DFT results

Experimentally, unstrained V2Lu2O7 (Fd-3m) has an ordered moment of 0.97 μB (powder, for V, 5 K, SQUID saturation moment per V). When pyrochlore V2Lu2O7 (-1.2% strain applied along the [110] axis) is calculated with DFT-r2SCAN, the D(E) averaged from about 0.4 eV below to about 0.4 eV above EF is 0.217 states/eV per atom, the near-EF spin polarization is 99.97 %, the maximum spin magnetic moment on a single atom is 0.886 Bohr magnetons, the E(ε) − E(0) is 1.233 meV/atom and the applied uniaxial stress (σ > 0 for tension) is -3.009 GPa.